When Ag₂HgI₄ (silver mercury iodide) [I4̄2m] is calculated with GFN1-xTB (tight binding), the theoretical largest energy gap near the Fermi level is 3.266 eV and the theoretical E_gap (HOMO-LUMO) is 3.266 eV. When Ag2HgI4 (I-4) is measured, the band gap is 2.45 eV (nanostructure, diffuse reflectance).
When As-site P (PAs) (next to 4 Ga) in As₅BGa₂In₂ [I4̄m2] (1 out of 25) is calculated with DFT-HSE06, the theoretical largest energy gap near the Fermi level is 0.632 eV and the theoretical E_gap (HOMO-LUMO) is 0.632 eV.
When Sc-site Sr (SrSc) in orthorhombic perovskite yttrium scandate (1 out of 8) is calculated with DD-RSH-CAM, the theoretical largest energy gap near the Fermi level is 3.833 eV, the theoretical E_gap (HOMO-LUMO) is 3.594 eV, the net spin magnetization integrated over the cell is 1 μ_B and the maximum local spin moment is 0.774 μ_B. In experiments on YScO3 (amorphous), the band gap is 6.0 eV (film).
We ran DFT-HSE06 on AlAs₃Ga₂ [Cc] and found that its theoretical largest energy gap near the Fermi level is 1.752 eV and its theoretical E_gap (HOMO-LUMO) is 1.752 eV.
When Au substituting for Ag in AgAlO2 [P63/mmc] (1 in 8) is calculated with optB86b-vdW, the theoretical largest energy gap near the Fermi level is 1.262 eV and the theoretical E_gap (HOMO-LUMO) is 1.262 eV. As measured, AgAlO2 (Pna21) has an optical gap of 2.8 eV (give or take 0.1, at an unstated temperature, by diffuse reflectance, on a powder).
We ran r2SCANh on Cu-site Cd (CdCu) (site 1 of 2) in Cu₂NiO₄Sn [P2/m] (1 out of 8) (remark: doubtful: the moment doesn't fit the electron count, so bands are partly filled on this k-mesh) and found that its theoretical largest energy gap near the Fermi level is 1.024 eV, its theoretical E_gap (HOMO-LUMO) is 0.000 eV, its net spin magnetization integrated over the cell is 8 μ_B and its maximum local spin moment is 1.716 μ_B.
When a neutral Se interstitial in Ga8TeSe5S2 [P3m1] (48-atom cell) is calculated with HSE06+D3(BJ), the theoretical largest energy gap near the Fermi level is 1.431 eV and the theoretical E_gap (HOMO-LUMO) is 1.431 eV.
When Mo-site Sr (SrMo) in majindeite (Mg₂Mo₃O₈) (1 out of 6) is calculated with DFT-HSE06 (remark: doubtful: the cells may differ in a second way, such as a distortion that only some of them made, so their differences needn't come from the stated change), the theoretical largest energy gap near the Fermi level is 1.305 eV and the theoretical E_gap (HOMO-LUMO) is 1.305 eV.
We ran DFT-HSE06 on Rh substituting for Zr in monoclinic ZrO2 [P21/c] (1 in 8) (remark: doubtful) and found that its theoretical largest energy gap near the Fermi level is 1.929 eV. Measurements on undoped ZrO2 (P21/c) find a band gap of 5.5 eV.
When Al₃GaIn₂Sb₆ [P4̄m2] is calculated with DD-r2SCANH, the theoretical largest energy gap near the Fermi level is 1.183 eV and the theoretical E_gap (HOMO-LUMO) is 1.183 eV.
When Sb substituting for Te (next to 2 Ba and 2 La) in BaLa2Te4 [Cmcm] (1 in 16) is calculated with r2SCAN+D3(BJ)-ATM, the theoretical largest energy gap near the Fermi level is 0.478 eV and the theoretical E_gap (HOMO-LUMO) is 0.478 eV.
When a neutral B vacancy in Ga2AlBAs4 [R3m] (72-atom cell) is calculated with DFT-HSE06, the theoretical largest energy gap near the Fermi level is 0.596 eV and the theoretical E_gap (HOMO-LUMO) is 0.000 eV.
When InAlSe2 [Cc] is calculated with DFT-HSE06, the theoretical largest energy gap near the Fermi level is 1.153 eV and the theoretical E_gap (HOMO-LUMO) is 1.153 eV.
When Pb4Hf2Ti2SeO11 [P1] (close pair) is calculated with DD-r2SCANH, the theoretical largest energy gap near the Fermi level is 3.657 eV and the theoretical E_gap (HOMO-LUMO) is 3.657 eV.
When SrWO₄ (strontium tungstate) [C2/c] is calculated with B1WC, the theoretical largest energy gap near the Fermi level is 5.935 eV and the theoretical E_gap (HOMO-LUMO) is 5.935 eV.
We ran DFT-HSE06 on a neutral Fe vacancy (VFe) (site 1 of 2) in FeO₅PZn [P1̄] (supercell of 32 atoms) and found that its theoretical largest energy gap near the Fermi level is 1.798 eV, its theoretical E_gap (HOMO-LUMO) is 1.798 eV, its net spin magnetization integrated over the cell is 4 μ_B and its maximum local spin moment is 3.486 μ_B.
When Cu-site Cd (CdCu) in BeCu₂SiTe₄ [I4̄2m] (12.5% Cd-doped) is calculated with DFT-HSE06, the theoretical largest energy gap near the Fermi level is 0.568 eV and the theoretical E_gap (HOMO-LUMO) is 0.000 eV.
We ran DD-RSH-CAM on vanadium-site Na (Na(V)) in zircon scandium vanadate (1 out of 8) and found that its theoretical largest energy gap near the Fermi level is 4.378 eV, its theoretical E_gap (HOMO-LUMO) is 4.378 eV, its net spin magnetization integrated over the cell is 4 μ_B and its maximum local spin moment is 0.827 μ_B. When undoped ScVO4 (I41/amd) is measured, the optical gap is 3.49 eV (77 K, lowest band of the luminescence excitation spectrum).
When a neutral O vacancy (site 5 of 8) in Sc2GeO5 [C2/c] (48-atom cell) is calculated with DFT-HSE06, the theoretical largest energy gap near the Fermi level is 4.454 eV and the theoretical E_gap (HOMO-LUMO) is 4.454 eV.
When Al-site Hg (HgAl) in chalcopyrite silver aluminium sulfide (1 out of 8) is calculated with DFT-HSE06, the theoretical largest energy gap near the Fermi level is 2.464 eV, the theoretical E_gap (HOMO-LUMO) is 0.000 eV, the net spin magnetization integrated over the cell is 1 μ_B and the maximum local spin moment is 0.113 μ_B. As measured, undoped AgAlS2 (chalcopyrite, I-42d) has a band gap of 3.13 eV.
When Ge substituting for Al (next to 6 C) in Al2CO [R-3m] (1 in 16) is calculated with DFT-HSE06, the theoretical largest energy gap near the Fermi level is 1.284 eV and the theoretical E_gap (HOMO-LUMO) is 0.000 eV.
When a neutral S antisite on the Te site (STe) in In₂STe₂ [Cm] (supercell of 35 atoms) is calculated with r2SCAN-L, the theoretical largest energy gap near the Fermi level is 1.368 eV and the theoretical E_gap (HOMO-LUMO) is 1.368 eV.
We ran GW (G₀W₀@r2SCAN) on Ge-site Pt (PtGe) (site 2 of 3) in calcium metagermanate wollastonite [P1̄] (1 out of 6) (remark: doubtful) and found that its theoretical largest energy gap near the Fermi level is 2.537 eV.
When tetragonal PTO is calculated with RS-DDH, the theoretical largest energy gap near the Fermi level is 3.191 eV and the theoretical E_gap (HOMO-LUMO) is 3.191 eV.
We ran HSE12 on a neutral Al vacancy (VAl) (site 2 of 3) in ordered Ga₀.₂₅Al₀.₇₅N [P1̄] (supercell of 32 atoms) (remark: doubtful: the moment doesn't fit the electron count, so bands are partly filled on this k-mesh) and found that its theoretical largest energy gap near the Fermi level is 2.956 eV, its theoretical E_gap (HOMO-LUMO) is 0.000 eV, its net spin magnetization integrated over the cell is 0.771 μ_B and its maximum local spin moment is 0.396 μ_B. Experimentally, Ga0.25Al0.75N (alloy, P63mc) has a band gap of 5.2 eV (film, doped, 295 K, photoluminescence).
We ran DFT-HSE06 on As₆Ga₇P [R3m] and found that its theoretical largest energy gap near the Fermi level is 1.524 eV and its theoretical E_gap (HOMO-LUMO) is 1.524 eV.
We ran mBJ on neutral interstitial P (Pᵢ) in AsP₃ [R3] (supercell of 36 atoms) and found that its theoretical largest energy gap near the Fermi level is 0.355 eV and its theoretical E_gap (HOMO-LUMO) is 0.000 eV.
When Zn-site Al (AlZn) in pyrite-type zinc peroxide (1 out of 16) is calculated with DFT-r2SCAN, the theoretical largest energy gap near the Fermi level is 2.019 eV and the theoretical E_gap (HOMO-LUMO) is 0.000 eV. When ZnO2 (Pa-3) is measured, the band gap is 4.6 eV (nanostructure, optical absorption).
We ran HISS on Ca-site Ti (TiCa) in davemaoite (calcium metasilicate) [Pm3̄m] (1 out of 8) (remark: doubtful) and found that its theoretical largest energy gap near the Fermi level is 4.581 eV.
We ran HSE06+D3(BJ) on hexagonal GaTe [P63/mmc] and found that its theoretical largest energy gap near the Fermi level is 0.565 eV and its theoretical E_gap (HOMO-LUMO) is 0.565 eV. Measurements on GaTe (P63/mmc) find a smallest direct gap of 1.45 eV (film, optical transmission).
We ran B3PW91 on Li-site Mg (MgLi) in Li₃TaO₄ (lithium orthotantalate) [I4̄3m] (1 out of 12) and found that its theoretical largest energy gap near the Fermi level is 4.465 eV, its theoretical E_gap (HOMO-LUMO) is 1.073 eV, its net spin magnetization integrated over the cell is 0.988 μ_B and its maximum local spin moment is 0.354 μ_B. In experiments on undoped Li3TaO4 (alloy, Fm-3m), the band gap is 4.65 eV.
When Al substituting for Ga in In2GaSb3 [P21] (1 in 4) is calculated with DFT-HSE06, the theoretical largest energy gap near the Fermi level is 0.435 eV and the theoretical E_gap (HOMO-LUMO) is 0.435 eV.